First-principles data

## rhombohedral KScC2O6 in R-3, at the lattice parameters of KTlC2O6
PBEsol results
energy at which optical absorption first reaches 10 per micrometre: 4.610 eV
R(589 nm): 7.816 %
refractive index at 589 nm: 1.776
k at 589 nm: 0.000
refractive index at 193 nm: 1.721
k at 193 nm: 0.704

## kesterite Cu2ZnSiS4 in I-4
HSE12s results
bulk modulus: 77 GPa

## IrAl2 in Fm-3m
LDA (VWN) results
calculated band-gap energy: 0.0 eV

## stannite-type Cu2ZnGeSe4, at p = 0.5 GPa
PET-OMAD-S (machine-learned potential) results
atomic volume: 21 Å³/atom
expt.: Cu2ZnGeSe4 (I-42m) at ambient pressure: volume = 21.73 Å³/atom (diffraction)